{"formula": "Sc₂GeSiO₇", "sg": "Cm", "xc": "PBEsol", "total (electronic + ionic) dielectric constant": 11.7}
{"formula": "WSTe", "sg": "R3m", "case": "-0.5% biaxial strain in the (0001) plane", "xc": "PBE+D3(BJ)", "total (electronic + ionic) dielectric constant": 15.9}
{"formula": "Li2O", "sg": "Fm-3m", "xc": "PBEsol", "total (electronic + ionic) dielectric constant": 7.4, "lab value": "static permittivity = 6 (at 7-15 GHz, before irradiation, microwave cavity perturbation)"}
{"formula": "wurtzite BN", "case": "+3% biaxial strain in the (0001) plane", "xc": "LDA", "total (electronic + ionic) dielectric constant": 7.0, "lab value": "unstrained BN (hexagonal, P63/mmc): static permittivity = 4 (ceramic, 298 K, at 1 MHz)"}
{"formula": "wurtzite AlP", "case": "+1.12% shear strain between [11-20] and [0001]", "xc": "PBEsol", "total (electronic + ionic) dielectric constant": 10.7, "lab value": "unstrained AlP (F-43m): static permittivity = 9.8 (300 K)"}
{"formula": "rock-salt CaS", "xc": "PBE", "total (electronic + ionic) dielectric constant": 12.1, "lab value": "static permittivity = 9.3"}
{"formula": "mercury gallium telluride (HgGa₂Te₄)", "sg": "I-4", "xc": "PBE", "remark": "doubtful", "total (electronic + ionic) dielectric constant": 16.1}
{"formula": "Rb₃As₅O₉", "sg": "P31m", "case": "on the lattice of Cs3As5O9", "xc": "PBEsol", "total (electronic + ionic) dielectric constant": 8.7}
{"formula": "potassium lithium telluride (KLiTe)", "sg": "P4/nmm", "case": "+3% biaxial strain in the (001) plane", "xc": "PBEsol", "total (electronic + ionic) dielectric constant": 9.1}
{"formula": "potassium tantalum bismuth oxide (K₂TaBiO₆)", "sg": "Fm-3m", "xc": "r²SCAN+D3(BJ)-ATM", "remark": "doubtful", "total (electronic + ionic) dielectric constant": 25.3}
{"formula": "zinc-blende CdS", "sg": "F-43m", "case": "-1.5% biaxial strain in the (001) plane, other dimensions held", "xc": "PBE", "remark": "doubtful", "total (electronic + ionic) dielectric constant": 9.8, "lab value": "unstrained CdS (wurtzite, P63mc): static permittivity = 10 (300 K)"}
{"formula": "potassium palladium carbide (K₂PdC₂)", "sg": "P-3m1", "xc": "PBEsol", "total (electronic + ionic) dielectric constant": 11.3}
{"formula": "wurtzite GaP", "case": "+0.8% uniaxial strain along [11-20]", "xc": "PBEsol", "remark": "doubtful", "total (electronic + ionic) dielectric constant": 12.4, "lab value": "unstrained GaP (zincblende, F-43m): static permittivity = 11.1 (300 K)"}
{"formula": "rutile-type MgF₂", "case": "-1.6% biaxial strain in the (001) plane", "xc": "PBE", "total (electronic + ionic) dielectric constant": 5.4, "lab value": "unstrained MgF2 (tetragonal, P42/mnm): static permittivity = 5.165 (at 32.9 GHz)"}
{"formula": "w-AlN", "xc": "r²SCAN", "total (electronic + ionic) dielectric constant": 8.2, "lab value": "static permittivity = 9 (approximate)"}
{"formula": "yttrium indium oxide (YInO₃)", "sg": "R32", "case": "on the lattice of YScO3", "xc": "PBEsol", "total (electronic + ionic) dielectric constant": 13.1, "lab value": "unstrained YInO3 (P63cm): static permittivity = 10 (295 K, impedance spectroscopy)"}
{"formula": "hexagonal GaN", "xc": "PBE", "total (electronic + ionic) dielectric constant": 10.9, "lab value": "static permittivity = 9 (300 K)"}
{"formula": "magnesium zinc oxide (MgZn₃O₄)", "sg": "P3m1", "case": "+4.5% uniaxial strain along [0001]", "xc": "PBEsol", "remark": "doubtful", "total (electronic + ionic) dielectric constant": 9.2}
{"formula": "2H delafossite AgAlO₂", "case": "+0.5% biaxial strain in the (0001) plane", "xc": "PBEsol", "total (electronic + ionic) dielectric constant": 10.6}
{"formula": "indium aluminum phosphide (InAl₂P₃)", "sg": "P3m1", "xc": "r²SCAN", "total (electronic + ionic) dielectric constant": 10.4}
{"formula": "alpha-quartz-type CO₂", "xc": "PBEsol", "total (electronic + ionic) dielectric constant": 8.4, "lab value": "CO2 (Pa-3): static permittivity = 2.12 (polycrystal, 96% dense, time-domain reflectometry)"}
{"formula": "scandium thallium sulfide (ScTlS₂)", "sg": "P6₃/mmc", "xc": "PBEsol", "total (electronic + ionic) dielectric constant": 27.8}
{"formula": "matlockite-type BaFCl", "sg": "P4/nmm", "case": "+0.8% biaxial strain in the (001) plane", "xc": "PBE", "total (electronic + ionic) dielectric constant": 10.4}
{"formula": "2H-WSe₂", "case": "+0.5% biaxial strain in the (0001) plane", "xc": "PBE+D3(BJ)", "total (electronic + ionic) dielectric constant": 13.3, "lab value": "unstrained WSe2 (P63/mmc): static permittivity = 16 (in the basal plane)"}
{"formula": "wurtzite MgTe", "case": "+2.4% uniaxial strain along [0001]", "xc": "PBE+D3", "total (electronic + ionic) dielectric constant": 7.8, "lab value": "unstrained MgTe (β, wurtzite, P63mc): static permittivity = 6.1"}
{"formula": "hafnium zirconium oxide (HfZrO₄)", "sg": "Cmmm", "case": "+2% uniaxial strain along [001]", "xc": "PBE", "total (electronic + ionic) dielectric constant": 37.8, "lab value": "Hf0.5Zr0.5O2 (alloy, Pca21): static permittivity = 33.66 (at 100 kHz, 12 nm ALD ferroelectric film between TiN electrodes, annealed at 500 °C, from butterfly-shaped voltage sweep, capacitance-voltage)"}
{"formula": "calcium lead titanium oxide (CaPbTi₂O₆)", "sg": "Amm2", "xc": "PBE", "total (electronic + ionic) dielectric constant": 25.4, "lab value": "Ca0.50Pb0.50TiO3 (alloy): static permittivity = 525 (298 K, approximate, ~80 nm thick polycrystalline film)"}
{"formula": "GeSiO₄", "sg": "Cmmm", "case": "+1.6% uniaxial strain along [100]", "xc": "PBEsol", "total (electronic + ionic) dielectric constant": 12.7}
{"formula": "cubic RbCdF3", "sg": "Pm-3m", "case": "+0.75% shear strain between [001] and [110]", "xc": "PBEsol", "total (electronic + ionic) dielectric constant": 17.6}
{"formula": "magnesium zinc oxide (MgZnO₂)", "sg": "P-4m2", "case": "+1.8% shear strain between [100] and [001]", "xc": "LDA", "total (electronic + ionic) dielectric constant": 7.0}
{"formula": "indium aluminum nitride (InAlN₂)", "sg": "P3m1", "xc": "PBE", "remark": "doubtful", "total (electronic + ionic) dielectric constant": 12.4}
{"formula": "InAl5As6", "sg": "Pmm2", "xc": "r²SCAN", "total (electronic + ionic) dielectric constant": 10.9}